First-principles data

When face-centered cubic Cu is calculated with GGA-PBE, the volume per atom is 11.9 Å3/atom. As measured, Cu (Fm-3m) has a volume of 11.50 Å³/atom (diffraction). We ran r2SCAN meta-GGA on Eu2FeH6 (space group Fm-3m) and found that its volume per atom is 10.7 Å3/atom.